Relaxed structures from a DFT study of Ce on Sc's site in Sc2O3 (Ia-3)

They can include metastable forms and reference structures, such as a clean host or a free molecule. Learned potentials proposed many of the starting structures, and made any amorphous part.

A periodic cell (CeO96Sc63, charge +1), relaxed in r2SCAN:
160
Lattice="-9.8336 -9.8336 0 -9.8336 0 -9.8336 0 -9.8336 -9.8336" pbc="T T T"
O -11.291 -11.149 -18.638
O -13.821 -13.366 -18.377
O -16.041 -15.689 -18.277
Sc -12.653 -14.759 -17.204
Sc -12 -9.813 -17.14
Sc -14.758 -12.297 -16.857
Sc -9.836 -7.348 -16.827
O -8.553 -8.9 -16.167
O -16.043 -13.817 -16.149
O -13.475 -10.775 -16.13
O -15.69 -18.277 -16.039
O -13.818 -16.15 -16.041
O -10.782 -11.228 -16.02
O -18.278 -16.04 -15.689
O -13.36 -13.463 -15.687
O -11.229 -8.539 -15.674
Sc -12.298 -16.857 -14.756
Sc -14.752 -14.752 -14.751
Sc -17.205 -12.652 -14.759
Sc -12.295 -11.949 -14.735
Sc -9.834 -9.839 -14.743
Sc -7.379 -7.73 -14.749
O -13.366 -18.378 -13.819
O -16.151 -16.042 -13.816
O -11.225 -13.46 -13.81
O -8.44 -11.123 -13.813
O -13.357 -8.541 -13.814
O -10.775 -16.13 -13.474
O -15.688 -13.359 -13.463
O -13.812 -11.224 -13.46
O -8.897 -8.442 -13.468
O -10.772 -6.305 -13.459
O -13.464 -15.688 -13.359
O -18.378 -13.82 -13.365
O -8.542 -13.815 -13.355
O -6.208 -8.895 -13.361
O -11.12 -10.773 -13.349
Sc -14.76 -17.205 -12.652
Sc -9.829 -12.291 -12.638
Sc -16.858 -14.757 -12.297
Sc -11.949 -14.734 -12.293
Sc -12.638 -9.829 -12.291
Sc -7.724 -9.834 -12.291
Sc -2.839 -9.833 -12.319
Sc -11.937 -4.916 -12.288
Sc -9.813 -17.141 -11.999
Sc -14.735 -12.294 -11.948
Sc -4.917 -12.288 -11.936
Sc -9.834 -7.376 -11.943
O -11.15 -18.638 -11.29
O -8.54 -15.674 -11.227
O -13.461 -13.811 -11.223
O -16.021 -10.781 -11.229
O -6.199 -10.771 -11.225
O -11.122 -8.889 -11.225
O -8.544 -5.854 -11.228
O -10.773 -13.349 -11.118
O -18.639 -11.292 -11.15
O -8.89 -11.226 -11.121
O -13.813 -8.439 -11.123
O -3.993 -8.44 -11.127
O -5.853 -6.311 -11.126
O -10.767 -3.499 -11.115
O -11.229 -16.021 -10.781
O -16.131 -13.474 -10.774
O -6.306 -13.459 -10.771
O -13.35 -11.119 -10.772
O -3.499 -11.116 -10.766
O -8.441 -8.545 -10.777
O -11.226 -6.198 -10.771
Sc -2.527 -7.668 -9.854
Sc -7.348 -16.827 -9.835
Sc -9.84 -14.743 -9.832
Sc -12.292 -12.638 -9.827
Sc -17.141 -11.999 -9.812
Sc -7.376 -11.943 -9.832
Sc -14.744 -9.833 -9.839
Sc -9.834 -9.834 -9.833
Sc -4.924 -9.834 -9.827
Sc -12.292 -7.724 -9.833
Sc -7.376 -7.029 -9.838
Sc -9.828 -4.923 -9.834
Sc -4.917 -4.917 -9.833
Sc -12.319 -2.838 -9.831
O -8.442 -13.469 -8.895
O -11.227 -11.121 -8.889
O -16.169 -8.551 -8.899
O -6.318 -8.547 -8.894
O -13.362 -6.208 -8.895
O -3.537 -6.193 -8.892
O -8.438 -3.646 -8.884
O -8.901 -16.169 -8.551
O -13.816 -13.356 -8.54
O -15.676 -11.227 -8.538
O -5.855 -11.228 -8.543
O -10.778 -8.441 -8.544
O -1.028 -8.377 -8.517
O -8.896 -6.318 -8.547
O -11.124 -13.813 -8.438
O -8.546 -10.778 -8.441
O -13.47 -8.896 -8.44
O -3.647 -8.885 -8.437
O -6.207 -5.855 -8.442
O -11.129 -3.992 -8.439
O -8.518 -1.029 -8.376
Sc -9.835 -12.291 -7.723
Sc -14.752 -7.378 -7.73
Sc -4.933 -7.372 -7.718
Sc -9.855 -2.526 -7.667
Sc -7.731 -14.751 -7.378
Sc -11.944 -9.833 -7.375
Sc -7.03 -9.838 -7.375
Sc -7.719 -4.933 -7.372
Sc -2.811 -4.91 -7.369
Sc -16.829 -9.834 -7.347
Sc -9.839 -7.376 -7.028
Sc -4.909 -2.462 -7.014
O -13.46 -10.772 -6.305
O -8.549 -8.894 -6.317
O -11.127 -5.852 -6.311
O -1.291 -5.846 -6.301
O -6.205 -3.979 -6.307
O -8.896 -13.362 -6.207
O -10.772 -11.225 -6.198
O -5.856 -8.442 -6.206
O -3.981 -6.308 -6.203
O -8.893 -3.536 -6.192
O -6.311 -11.126 -5.852
O -11.229 -8.543 -5.853
O -8.443 -6.207 -5.855
O -3.518 -3.625 -5.85
O -6.303 -1.29 -5.846
Sc -12.29 -11.937 -4.917
Sc -9.835 -9.828 -4.923
Sc -4.917 -9.833 -4.916
Sc -7.373 -7.718 -4.931
Sc -2.463 -7.015 -4.907
Sc -9.834 -4.917 -4.916
Sc -4.916 -4.915 -4.915
Sc -0.001 -4.917 -4.916
Sc -7.37 -2.81 -4.909
Sc -4.918 0 -4.917
O -8.44 -11.128 -3.992
O -6.308 -6.203 -3.979
O -1.39 -3.627 -3.977
O -8.886 -8.438 -3.646
O -5.85 -3.517 -3.624
O -3.979 -1.39 -3.627
O -11.116 -10.767 -3.499
O -6.193 -8.892 -3.536
O -3.625 -5.85 -3.517
Sc -9.833 -12.319 -2.839
Sc -4.91 -7.369 -2.809
Sc -7.669 -9.855 -2.526
Sc -7.015 -4.907 -2.462
O -3.627 -3.978 -1.389
O -5.847 -6.301 -1.289
O -8.376 -8.517 -1.028
Sc -4.917 -4.917 0.001
Ce 0.001 -0.002 -0.002

A periodic cell (CeO96Sc63, atomic moments summing to 0.9 μB), relaxed in r2SCAN:
160
Lattice="-9.8336 -9.8336 0 -9.8336 0 -9.8336 0 -9.8336 -9.8336" pbc="T T T"
O -11.35 -11.186 -18.572
O -13.827 -13.372 -18.372
O -16.039 -15.689 -18.278
Sc -12.656 -14.765 -17.205
Sc -12.006 -9.804 -17.148
Sc -14.755 -12.297 -16.856
Sc -9.855 -7.352 -16.839
O -16.041 -13.82 -16.152
O -8.557 -8.894 -16.171
O -13.479 -10.776 -16.124
O -15.69 -18.279 -16.039
O -13.821 -16.152 -16.041
O -10.779 -11.228 -15.997
O -18.278 -16.039 -15.69
O -13.357 -13.463 -15.686
O -11.227 -8.536 -15.647
Sc -12.297 -16.856 -14.755
Sc -14.752 -14.752 -14.752
Sc -17.204 -12.656 -14.765
Sc -7.381 -7.73 -14.76
Sc -12.292 -11.943 -14.733
Sc -9.832 -9.837 -14.748
O -13.372 -18.372 -13.827
O -16.152 -16.041 -13.821
O -11.223 -13.456 -13.811
O -8.432 -11.121 -13.812
O -13.357 -8.54 -13.812
O -10.775 -16.123 -13.48
O -15.685 -13.358 -13.463
O -13.811 -11.223 -13.456
O -8.892 -8.438 -13.467
O -10.771 -6.305 -13.456
O -13.463 -15.686 -13.358
O -18.371 -13.827 -13.372
O -8.54 -13.812 -13.358
O -6.212 -8.896 -13.363
O -11.119 -10.767 -13.339
Sc -14.764 -17.205 -12.656
Sc -9.828 -12.288 -12.642
Sc -16.855 -14.755 -12.298
Sc -11.943 -14.733 -12.292
Sc -12.642 -9.828 -12.287
Sc -7.724 -9.834 -12.291
Sc -2.828 -9.813 -12.316
Sc -11.937 -4.907 -12.287
Sc -9.804 -17.148 -12.006
Sc -14.733 -12.292 -11.943
Sc -4.907 -12.286 -11.937
Sc -9.834 -7.376 -11.943
O -11.186 -18.571 -11.351
O -8.535 -15.647 -11.227
O -13.456 -13.812 -11.223
O -18.572 -11.349 -11.185
O -15.997 -10.779 -11.229
O -6.2 -10.774 -11.23
O -11.121 -8.89 -11.225
O -8.546 -5.856 -11.235
O -10.768 -13.339 -11.119
O -8.89 -11.226 -11.122
O -13.812 -8.432 -11.12
O -4.02 -8.44 -11.132
O -5.855 -6.31 -11.128
O -10.773 -3.496 -11.111
O -11.228 -15.996 -10.78
O -16.124 -13.48 -10.776
O -6.304 -13.455 -10.771
O -13.34 -11.119 -10.768
O -3.496 -11.111 -10.774
O -8.441 -8.546 -10.777
O -11.229 -6.2 -10.775
Sc -7.352 -16.839 -9.855
Sc -2.519 -7.661 -9.863
Sc -9.837 -14.748 -9.833
Sc -12.287 -12.642 -9.827
Sc -17.148 -12.006 -9.804
Sc -7.376 -11.943 -9.834
Sc -14.749 -9.833 -9.837
Sc -9.833 -9.834 -9.834
Sc -4.919 -9.835 -9.83
Ce -0.004 -9.832 -9.836
Sc -12.291 -7.724 -9.834
Sc -7.38 -7.025 -9.84
Sc -9.83 -4.919 -9.835
Sc -4.917 -4.917 -9.834
Sc -12.315 -2.828 -9.813
O -8.437 -13.467 -8.892
O -11.226 -11.121 -8.891
O -16.171 -8.556 -8.893
O -6.328 -8.548 -8.899
O -13.363 -6.212 -8.896
O -3.544 -6.188 -8.892
O -8.439 -3.671 -8.888
O -8.893 -16.171 -8.557
O -13.812 -13.358 -8.54
O -15.647 -11.227 -8.536
O -5.855 -11.235 -8.547
O -10.777 -8.441 -8.546
O -1.095 -8.317 -8.481
O -8.899 -6.328 -8.548
O -11.121 -13.812 -8.432
O -8.546 -10.777 -8.442
O -13.467 -8.893 -8.437
O -3.671 -8.888 -8.439
O -6.211 -5.856 -8.444
O -11.132 -4.02 -8.44
O -8.482 -1.095 -8.319
Sc -9.834 -12.291 -7.724
Sc -14.76 -7.381 -7.73
Sc -4.934 -7.375 -7.724
Sc -9.863 -2.519 -7.661
Sc -7.73 -14.76 -7.381
Sc -16.84 -9.854 -7.352
Sc -11.943 -9.834 -7.376
Sc -7.025 -9.839 -7.38
Sc -7.724 -4.934 -7.375
Sc -2.812 -4.912 -7.37
Sc -9.839 -7.38 -7.025
Sc -4.903 -2.462 -7.012
O -13.455 -10.771 -6.305
O -8.548 -8.9 -6.328
O -11.127 -5.855 -6.31
O -1.296 -5.84 -6.295
O -6.204 -3.981 -6.309
O -8.896 -13.363 -6.212
O -10.775 -11.23 -6.2
O -5.856 -8.444 -6.211
O -3.982 -6.309 -6.204
O -8.892 -3.543 -6.188
O -6.309 -11.128 -5.856
O -11.235 -8.547 -5.855
O -8.444 -6.211 -5.856
O -3.515 -3.627 -5.846
O -6.296 -1.296 -5.841
Sc -12.286 -11.937 -4.908
Sc -9.835 -9.83 -4.919
Sc -4.917 -9.834 -4.917
Sc -7.375 -7.724 -4.934
Sc -2.462 -7.012 -4.903
Sc -9.833 -4.917 -4.917
Sc -4.915 -4.915 -4.915
Sc 0 -4.917 -4.917
Sc -7.37 -2.812 -4.912
Sc -4.917 0 -4.917
O -8.44 -11.132 -4.02
O -6.31 -6.204 -3.982
O -1.388 -3.628 -3.978
O -8.888 -8.439 -3.671
O -5.846 -3.515 -3.627
O -3.978 -1.389 -3.629
O -11.11 -10.774 -3.497
O -6.188 -8.891 -3.544
O -3.626 -5.847 -3.516
Sc -9.812 -12.315 -2.828
Sc -4.912 -7.37 -2.812
Sc -7.661 -9.863 -2.519
Sc -7.011 -4.903 -2.463
O -3.629 -3.978 -1.389
O -5.84 -6.295 -1.296
O -8.317 -8.482 -1.095
Sc -4.917 -4.917 0

A periodic cell (CeO48Sc31, net moment 1 μB), relaxed in HSE06 with forces of up to 0.18 eV/Å left:
80
Lattice="0 0 -9.8336 0 9.8336 0 9.8336 0 0" pbc="T T T"
Sc 7.355 7.004 -9.809
Sc 2.518 7.659 -9.813
O 3.485 1.277 -8.897
O 6.276 3.636 -8.894
O 1.395 6.155 -8.888
O 8.314 8.469 -8.725
O 0.938 3.485 -8.559
O 8.721 1.517 -8.471
O 3.622 3.972 -8.456
O 5.845 6.287 -8.532
O 4.02 8.434 -8.541
O 6.153 0.947 -8.44
O 8.536 5.813 -8.437
O 1.364 8.721 -8.319
Sc 4.891 2.451 -7.727
Sc 9.808 7.315 -7.663
Sc 2.107 4.891 -7.384
Sc 7.008 4.904 -7.37
Sc 2.828 9.805 -7.359
Sc 7.658 0.024 -7.318
Sc 9.805 2.478 -7.007
Sc 4.928 7.366 -7.012
O 1.276 0.938 -6.351
O 8.527 3.988 -6.288
O 3.627 5.846 -6.315
O 6.195 8.891 -6.28
O 3.97 1.379 -6.214
O 5.845 3.521 -6.208
O 0.94 6.278 -6.199
O 8.885 8.437 -6.158
O 1.378 3.622 -5.864
O 8.434 1.294 -5.816
O 6.312 6.205 -5.848
O 3.546 8.529 -5.848
Sc 4.916 0 -4.92
Sc 9.832 0 -4.919
Sc 2.45 2.108 -4.944
Sc 7.365 2.822 -4.907
Sc -0.001 4.916 -4.919
Sc 4.915 4.917 -4.92
Sc 2.466 7.009 -4.932
Sc 7.381 7.727 -4.894
O 6.286 1.304 -3.99
O 3.52 3.628 -3.99
O 8.453 6.211 -3.975
O 1.398 8.537 -4.023
O 0.946 1.397 -3.681
O 3.636 0.942 -3.559
O 8.89 3.555 -3.64
O 3.987 6.312 -3.63
O 5.86 8.454 -3.624
O 6.204 3.987 -3.524
O 1.303 5.846 -3.55
O 8.555 8.894 -3.488
Sc 4.903 2.466 -2.827
Sc 0.026 7.356 -2.831
Sc 7.004 0.027 -2.479
Sc 2.821 4.928 -2.469
Sc 7.725 4.941 -2.454
Sc 2.172 9.81 -2.521
Sc 0.023 2.518 -2.176
Sc 4.941 7.382 -2.11
O 8.468 1.112 -1.52
O 1.294 4.02 -1.401
O 6.21 5.86 -1.383
O 1.111 8.316 -1.367
O 3.676 8.886 -1.399
O 5.811 1.399 -1.297
O 3.987 3.547 -1.307
O 8.893 6.347 -1.28
O 1.517 1.365 -1.114
O 8.436 3.677 -0.951
O 3.555 6.196 -0.946
O 6.347 8.556 -0.941
Ce 9.831 0 -0.003
Sc 7.315 2.173 -0.025
Sc 2.476 2.83 -0.03
Sc 4.916 4.917 -0.002
Sc 9.832 4.916 -0.002
Sc 4.915 9.832 -0.003

A periodic cell (CeO48Sc31, net moment 1 μB), relaxed in DD-RSH-CAM:
80
Lattice="0 0 -9.8336 0 9.8336 0 9.8336 0 0" pbc="T T T"
Sc 7.354 7.007 -9.804
Sc 2.519 7.654 -9.812
O 3.486 1.276 -8.895
O 6.269 3.634 -8.891
O 1.388 6.156 -8.886
O 8.324 8.47 -8.721
O 0.94 3.487 -8.559
O 8.717 1.508 -8.473
O 3.617 3.968 -8.464
O 5.848 6.28 -8.529
O 4.017 8.44 -8.539
O 6.155 0.95 -8.447
O 8.535 5.815 -8.443
O 1.362 8.717 -8.327
Sc 4.888 2.449 -7.729
Sc 9.809 7.313 -7.656
Sc 2.107 4.89 -7.386
Sc 7.011 4.905 -7.369
Sc 2.825 9.801 -7.358
Sc 7.653 0.023 -7.316
Sc 9.8 2.478 -7.01
Sc 4.928 7.366 -7.014
O 1.276 0.941 -6.349
O 8.525 3.984 -6.283
O 3.623 5.848 -6.309
O 6.198 8.888 -6.273
O 3.967 1.372 -6.218
O 5.846 3.526 -6.212
O 0.944 6.27 -6.201
O 8.882 8.444 -6.159
O 1.371 3.618 -5.868
O 6.306 6.209 -5.85
O 3.552 8.526 -5.852
O 8.439 1.297 -5.818
Sc 4.915 0 -4.919
Sc 9.832 0 -4.92
Sc 2.448 2.107 -4.947
Sc 7.365 2.822 -4.907
Sc 4.916 4.917 -4.919
Sc 9.832 4.917 -4.919
Sc 2.466 7.012 -4.931
Sc 7.383 7.725 -4.892
O 6.279 1.307 -3.987
O 3.525 3.624 -3.989
O 8.46 6.215 -3.97
O 1.392 8.536 -4.02
O 0.949 1.389 -3.68
O 3.633 0.945 -3.566
O 8.888 3.563 -3.637
O 1.307 5.848 -3.556
O 3.985 6.307 -3.627
O 5.865 8.461 -3.621
O 6.208 3.985 -3.529
O 8.555 8.892 -3.49
Sc 4.904 2.467 -2.824
Sc 0.031 7.355 -2.828
Sc 7.006 0.032 -2.481
Sc 2.821 4.928 -2.47
Sc 7.724 4.943 -2.452
Sc 2.179 9.809 -2.523
Sc 0.023 2.52 -2.182
Sc 4.942 7.384 -2.111
O 8.469 1.115 -1.511
O 1.296 4.018 -1.396
O 6.214 5.865 -1.375
O 1.114 8.325 -1.366
O 3.676 8.883 -1.392
O 5.814 1.393 -1.3
O 3.983 3.553 -1.31
O 8.891 6.346 -1.28
O 1.508 1.363 -1.118
O 8.443 3.677 -0.953
O 3.562 6.199 -0.947
O 6.345 8.556 -0.943
Ce 0 0 -0.002
Sc 4.915 0 -0.002
Sc 7.312 2.18 -0.026
Sc 2.477 2.825 -0.034
Sc 4.916 4.916 -0.003
Sc 9.832 4.916 -0.002

A periodic cell (CeO48Sc31, charge +1), relaxed in HSE06:
80
Lattice="0 0 -9.8336 0 9.8336 0 9.8336 0 0" pbc="T T T"
Sc 7.348 6.999 -9.83
Sc 2.523 7.667 -9.818
O 3.497 1.282 -8.902
O 6.289 3.636 -8.894
O 1.391 6.183 -8.885
O 8.388 8.52 -8.811
O 0.933 3.498 -8.553
O 8.807 1.443 -8.523
O 3.621 3.975 -8.453
O 5.845 6.299 -8.539
O 3.992 8.438 -8.54
O 6.183 0.951 -8.444
O 8.536 5.84 -8.441
O 1.313 8.808 -8.391
Sc 4.899 2.458 -7.724
Sc 9.814 7.31 -7.67
Sc 2.11 4.901 -7.378
Sc 7.011 4.915 -7.366
Sc 2.833 9.827 -7.351
Sc 7.666 0.018 -7.312
Sc 9.826 2.485 -7.001
Sc 4.917 7.364 -7.015
O 1.281 0.934 -6.338
O 8.535 3.987 -6.302
O 3.623 5.848 -6.311
O 6.195 8.891 -6.293
O 3.974 1.382 -6.214
O 5.847 3.524 -6.212
O 0.941 6.29 -6.199
O 8.882 8.441 -6.186
O 1.381 3.621 -5.861
O 6.308 6.209 -5.851
O 8.437 1.296 -5.843
O 3.533 8.536 -5.85
Sc 4.915 0 -4.919
Sc 9.832 0 -4.919
Sc 2.457 2.111 -4.936
Sc 7.362 2.821 -4.918
Sc 4.915 4.916 -4.919
Sc 9.832 4.917 -4.919
Sc 2.468 7.012 -4.92
Sc 7.374 7.722 -4.904
O 6.298 1.297 -3.99
O 3.523 3.624 -3.987
O 8.45 6.212 -3.978
O 1.394 8.537 -3.996
O 0.95 1.392 -3.652
O 8.89 3.542 -3.639
O 3.984 6.309 -3.627
O 5.856 8.451 -3.624
O 3.635 0.941 -3.545
O 6.208 3.985 -3.527
O 1.296 5.846 -3.537
O 8.55 8.898 -3.5
Sc 4.914 2.469 -2.824
Sc 0.005 7.348 -2.837
Sc 6.998 0.006 -2.487
Sc 2.82 4.918 -2.472
Sc 7.721 4.932 -2.461
Sc 2.164 9.814 -2.526
Sc 0.017 2.523 -2.169
Sc 4.931 7.375 -2.113
O 8.519 1.025 -1.447
O 1.295 3.993 -1.398
O 6.211 5.858 -1.385
O 3.649 8.883 -1.394
O 5.839 1.395 -1.299
O 3.986 3.534 -1.3
O 8.897 6.335 -1.285
O 1.024 8.388 -1.316
O 1.444 1.314 -1.028
O 8.441 3.65 -0.953
O 3.542 6.196 -0.944
O 6.335 8.551 -0.938
Sc 4.916 0 -0.002
Sc 7.308 2.166 -0.022
Sc 2.484 2.835 -0.008
Sc -0.001 4.917 -0.003
Sc 4.915 4.917 -0.002
Ce 0 9.832 -0.005

A periodic cell (CeO48Sc31, atomic moments summing to 0.9 μB), relaxed in HSE06 with forces of up to 0.14 eV/Å left:
80
Lattice="0 0 -9.8336 0 9.8336 0 9.8336 0 0" pbc="T T T"
Sc 7.355 7.005 -9.809
Sc 2.517 7.66 -9.811
O 3.484 1.278 -8.899
O 6.278 3.635 -8.896
O 1.395 6.157 -8.888
O 8.315 8.473 -8.73
O 0.937 3.485 -8.559
O 8.726 1.516 -8.475
O 3.622 3.973 -8.455
O 5.842 6.289 -8.532
O 4.022 8.434 -8.54
O 6.155 0.947 -8.44
O 8.536 5.81 -8.437
O 1.359 8.726 -8.32
Sc 4.891 2.452 -7.727
Sc 9.806 7.316 -7.665
Sc 2.107 4.891 -7.384
Sc 7.007 4.904 -7.37
Sc 2.827 9.806 -7.359
Sc 7.659 0.026 -7.319
Sc 9.805 2.478 -7.008
Sc 4.928 7.366 -7.011
O 1.276 0.937 -6.351
O 8.527 3.991 -6.29
O 3.627 5.843 -6.317
O 6.196 8.892 -6.282
O 3.972 1.38 -6.214
O 5.843 3.52 -6.207
O 0.939 6.28 -6.2
O 8.885 8.437 -6.16
O 1.38 3.623 -5.862
O 8.434 1.295 -5.813
O 6.313 6.205 -5.846
O 3.544 8.529 -5.846
Sc 4.916 0 -4.92
Sc 9.832 0 -4.918
Sc 2.45 2.108 -4.944
Sc 7.365 2.823 -4.907
Sc -0.001 4.916 -4.919
Sc 4.915 4.917 -4.92
Sc 2.466 7.008 -4.931
Sc 7.381 7.727 -4.894
O 6.288 1.304 -3.992
O 3.519 3.628 -3.992
O 8.452 6.211 -3.977
O 1.398 8.536 -4.025
O 0.946 1.397 -3.679
O 3.635 0.941 -3.556
O 8.892 3.553 -3.639
O 3.989 6.313 -3.63
O 5.858 8.453 -3.625
O 6.204 3.99 -3.523
O 1.303 5.843 -3.547
O 8.555 8.895 -3.487
Sc 4.904 2.466 -2.827
Sc 0.026 7.356 -2.83
Sc 7.005 0.027 -2.479
Sc 2.822 4.928 -2.469
Sc 7.725 4.941 -2.454
Sc 2.17 9.808 -2.52
Sc 0.025 2.517 -2.175
Sc 4.941 7.382 -2.11
O 8.472 1.107 -1.519
O 1.294 4.022 -1.401
O 6.21 5.859 -1.384
O 1.106 8.317 -1.362
O 3.675 8.886 -1.399
O 5.809 1.399 -1.298
O 3.99 3.545 -1.307
O 8.894 6.348 -1.28
O 1.515 1.36 -1.109
O 8.435 3.676 -0.95
O 3.553 6.196 -0.944
O 6.347 8.556 -0.94
Ce 9.831 0 -0.003
Sc 7.316 2.171 -0.028
Sc 2.476 2.829 -0.03
Sc 4.916 4.917 -0.002
Sc 9.832 4.916 -0.002
Sc 4.915 9.832 -0.003

A periodic cell (CeO48Sc31, charge +1), relaxed in DD-RSH-CAM:
80
Lattice="0 0 -9.8336 0 9.8336 0 9.8336 0 0" pbc="T T T"
Sc 2.518 7.672 -9.826
O 3.519 1.294 -8.886
O 6.29 3.636 -8.884
O 1.384 6.194 -8.876
O 8.416 8.501 -8.831
O 6.192 0.959 -8.451
O 8.827 1.416 -8.503
O 0.949 3.519 -8.543
O 3.618 3.966 -8.456
O 5.86 6.294 -8.536
O 3.975 8.447 -8.537
O 8.532 5.858 -8.449
O 1.332 8.828 -8.42
Sc 4.905 2.46 -7.721
Sc 9.823 7.314 -7.675
Sc 2.114 4.905 -7.376
Sc 7.019 4.918 -7.368
Sc 2.834 9.832 -7.352
Sc 7.67 0.009 -7.316
Sc 9.831 2.484 -7.001
Sc 4.913 7.365 -7.022
O 1.293 0.95 -6.316
O 8.53 3.972 -6.297
O 3.616 5.864 -6.301
O 6.195 8.881 -6.292
O 3.965 1.38 -6.217
O 5.863 3.534 -6.219
O 0.951 6.29 -6.201
O 8.873 8.449 -6.199
O 8.446 1.299 -5.86
O 1.379 3.62 -5.869
O 6.298 6.216 -5.867
O 3.538 8.532 -5.864
Sc 4.915 0 -4.919
Sc 9.833 -0.001 -4.92
Sc 2.459 2.115 -4.93
Sc 7.364 2.813 -4.921
Sc 4.915 4.917 -4.919
Sc 9.832 4.917 -4.919
Sc 2.467 7.019 -4.918
Sc 7.372 7.718 -4.909
O 6.293 1.301 -3.974
O 3.534 3.617 -3.971
O 8.453 6.213 -3.969
O 1.386 8.533 -3.978
O 0.958 1.384 -3.643
O 8.88 3.542 -3.641
O 3.968 6.299 -3.621
O 5.866 8.454 -3.623
O 3.635 0.952 -3.544
O 6.215 3.969 -3.536
O 1.299 5.861 -3.541
O 8.537 8.883 -3.522
Sc 4.917 2.468 -2.816
Sc 0 7.349 -2.837
Sc 6.997 0.001 -2.487
Sc 2.812 4.915 -2.471
Sc 7.717 4.927 -2.462
Sc 2.159 9.824 -2.521
Sc 0.009 2.519 -2.164
Sc 4.926 7.373 -2.118
O 8.5 1.005 -1.418
O 1.298 3.975 -1.388
O 6.212 5.867 -1.382
O 3.636 8.874 -1.386
O 5.857 1.386 -1.303
O 3.971 3.539 -1.304
O 8.883 6.313 -1.298
O 1.004 8.417 -1.335
O 1.415 1.333 -1.007
O 8.449 3.638 -0.961
O 3.543 6.196 -0.954
O 6.313 8.539 -0.952
Ce 0 0 -0.002
Sc 4.915 0 -0.003
Sc 7.313 2.161 -0.012
Sc 2.483 2.835 -0.003
Sc 4.916 4.916 -0.003
Sc 9.832 4.916 -0.002
Sc 7.348 6.998 -0.002

A periodic cell (CeO48Sc31, atomic moments summing to 1 μB), relaxed in DD-RSH-CAM with forces of up to 0.11 eV/Å left:
80
Lattice="0 0 -9.8336 0 9.8336 0 9.8336 0 0" pbc="T T T"
Sc 7.345 7.013 -9.813
Sc 2.51 7.644 -9.801
O 3.496 1.276 -8.88
O 6.282 3.644 -8.89
O 1.382 6.147 -8.867
O 8.308 8.484 -8.721
O 0.954 3.498 -8.56
O 6.145 0.968 -8.453
O 8.716 1.526 -8.485
O 3.618 3.965 -8.457
O 8.526 5.839 -8.45
O 5.851 6.289 -8.527
O 3.993 8.447 -8.53
O 1.348 8.718 -8.312
Sc 4.893 2.458 -7.725
Sc 9.797 7.322 -7.648
Sc 2.11 4.895 -7.376
Sc 7.014 4.913 -7.376
Sc 7.643 0.036 -7.324
Sc 2.819 9.809 -7.348
Sc 9.809 2.489 -7.014
Sc 4.919 7.372 -7.018
O 1.276 0.956 -6.338
O 8.523 3.982 -6.291
O 3.616 5.862 -6.3
O 6.187 8.887 -6.285
O 3.964 1.376 -6.217
O 5.862 3.533 -6.219
O 0.945 6.283 -6.192
O 8.864 8.452 -6.15
O 1.377 3.62 -5.87
O 6.298 6.215 -5.865
O 3.543 8.523 -5.854
O 8.448 1.306 -5.842
Sc 0 0.001 -4.919
Sc 2.458 2.111 -4.942
Sc 7.373 2.817 -4.916
Sc -0.001 4.918 -4.919
Sc 4.916 4.915 -4.92
Sc 2.459 7.015 -4.922
Sc 7.374 7.722 -4.898
Sc 4.916 9.832 -4.919
O 6.29 1.308 -3.985
O 3.534 3.616 -3.973
O 8.455 6.214 -3.967
O 1.384 8.528 -3.998
O 0.968 1.384 -3.689
O 3.643 0.945 -3.553
O 8.887 3.551 -3.649
O 3.97 6.297 -3.62
O 5.868 8.454 -3.623
O 6.215 3.97 -3.536
O 1.308 5.852 -3.544
O 8.555 8.878 -3.502
Sc 4.913 2.458 -2.82
Sc 0.021 7.347 -2.823
Sc 7.012 0.022 -2.49
Sc 2.817 4.918 -2.462
Sc 7.721 4.939 -2.461
Sc 2.186 9.799 -2.514
Sc 0.034 2.512 -2.191
Sc 4.938 7.374 -2.114
O 8.482 1.116 -1.528
O 1.305 3.995 -1.386
O 6.213 5.868 -1.379
O 1.114 8.309 -1.352
O 3.684 8.864 -1.385
O 5.837 1.383 -1.309
O 3.981 3.542 -1.312
O 8.877 6.335 -1.281
O 1.523 1.351 -1.119
O 8.449 3.686 -0.97
O 6.333 8.556 -0.958
O 3.55 6.187 -0.948
Ce 9.83 0.002 -0.004
Sc 7.321 2.187 -0.038
Sc 2.487 2.821 -0.026
Sc 4.916 4.916 -0.002
Sc 9.832 4.917 -0.002
Sc 4.915 9.832 -0.002
